Computed values

At the DFT (LDA) level, tetragonal CSi₉ (I4̄) shows a calculated energy gap of 0.67 eV. At the PET-MAD-S 1.6 (machine-learned potential) level, Zr2Ag3 (P4/nmm) (+2% biaxial strain in the (100) plane, other dimensions held) shows an energy difference ΔE with respect to the unstrained lattice of 10.39 meV/atom and a direction-averaged in-plane stress σip (positive for tension) of 4.012 GPa. According to PET-MAD-S 1.6 (machine-learned potential), orthorhombic Mg₃ZnO₄ (Cmmm) (+3.6% equibiaxial strain in (001)) has an atomic volume of 9.9 A^3/atom. According to SOGGA, L12 Ni₃Co (Pm3̄m) has a magnetization M of 0.90 μB per atom. As measured, Co0.25Ni0.75 (alloy, fcc, Fm-3m) has a saturation moment per atom of 0.876 μB (298 K). At the WC level, MnPdNi2 (C2/m) shows a near-Fermi-level density of states (DOS, window half-width ≈ 0.4 eV) of 1.117 states/eV per atom, a spin polarization P close to the Fermi level of 1.82 % and a maximum site-projected spin moment of 3.450 μB. According to PET-OMat-S (machine-learned potential), tetragonal Zr₂N (I4₁/amd) (+4.5% equibiaxial strain in (001)) has an atomic volume of 17.4 A^3/atom. At the evGW@r2SCAN level, β-AgAlO₂ (+1.5% axial strain in the [001] direction) shows a calculated energy gap of 3.11 eV. Measurements on unstrained AgAlO2 (Pna21) find a band gap of 2.95 eV (powder). According to DFT-PBEsol, tetragonal Ti₂Ru₃Al (P4/mmm) (+3.6% equibiaxial strain in (001)) (remark: without LO-TO splitting) has an ω_max(Γ) of 372 cm-1. At the DFT-HSE06 level, cubic Laves phase TiCr₂ (-0.5% axial strain in the [111] direction) shows a near-Fermi-level density of states (DOS, window half-width ≈ 0.2 eV) of 0.329 states/eV per atom, an energy difference ΔE with respect to the unstrained lattice of 0.250 meV/atom and a uniaxial stress (tension positive) of -1.270 GPa. At the r2SCAN+rVV10 level, cubic MnCo₂Al (Fm3̄m) (under biaxial strain of +1.6% in the (001) plane, other dimensions fixed) shows a near-Fermi-level density of states (DOS, window half-width ≈ 0.2 eV) of 0.633 states/eV per atom, a mean Fermi speed of 1.876 10⁵ m/s, a spin polarization P close to the Fermi level of 18.49 %, a maximum site-projected spin moment of 2.966 μB, an energy difference ΔE with respect to the unstrained lattice of 7.732 meV/atom and a direction-averaged in-plane stress σip (positive for tension) of 6.523 GPa. According to DFT (LDA), tetragonal Rb₂MoOBr₅ (I4mm) (remark: doubtful: the gap is so narrow that the bands may be inverted) has an electron effective mass m* of 1.34 m_0. According to BLYP, cubic YAg₅ (F4̄3m) has a near-Fermi-level density of states (DOS, window half-width ≈ 0.2 eV) of 0.636 states/eV per atom. At the DFT-HSE06 level, orthorhombic Sr₄SeS₂Te (Pmmm) shows an atomic volume of 31.0 A^3/atom. According to GAM, orthorhombic MgPtO₃ (Cmcm) has a formation enthalpy of -0.98 eV per atom. At the vdW-DF3-opt1 level, tetragonal ZrGaAl₂ (I4/mmm) (remark: without LO-TO splitting) shows an ω_max(Γ) of 297 cm-1. According to PET-MAD-S 1.6 (machine-learned potential), Ga2Al4P3Sb3 (P3m1) has a bulk modulus K of 62 GPa. According to DFT-PBEsol, tetragonal Co₃GeAl₂ (P4/mmm) has a lowest q = 0 optical phonon frequency ν_opt (minus sign if imaginary) of 125.1 cm-1. At the DFT-PBEsol level, monoclinic CuHg₂AlSeS₃ (Cm) shows a Hill shear modulus of 21.70 GPa, an aggregate Young's modulus Y (VRH) of 58.92 GPa, a maximum phonon frequency at Γ (simulation cell) of 402.9 cm-1, an excess enthalpy over a mechanical mixture of I4̄2m CuHg₂AlS₄ and I4̄2m CuHg₂AlSe₄ of 2.834 meV/atom, a VRH Poisson's ratio of 0.358 and a longitudinal sound speed in the polycrystalline material of 3.965 km s⁻¹. According to DFT-HSE06, monoclinic LaHfN₂I (P2₁/m) (at a pressure of 2 GPa) has a calculated lowest direct bandgap of 2.978 eV. According to SevenNet-l3i5 (machine-learned potential), rhombohedral CsNbO₃ (R3m) has a lowest q = 0 optical phonon frequency ν_opt (minus sign if imaginary) of 141.5 cm-1. At the DFT-r2SCAN level, CrB-type ScSi (Cmcm) shows an atomic volume of 18.1 A^3/atom. At the HSE06+D3(BJ) level, Ga4Se3S (P63mc) (+1.2% biaxial strain in the (0001) plane) shows a calculated energy gap of 1.66 eV. According to DFT-PBEsol, rhombohedral Y₂PdTe (R3̄m) has a resistivity ρ at 300 K of 62.6 uOhm cm. According to rev-vdW-DF2, orthorhombic In₂Ga₂AsSb₃ (Pmm2) has a lowest q = 0 optical phonon frequency ν_opt (minus sign if imaginary) of -32.65 cm-1.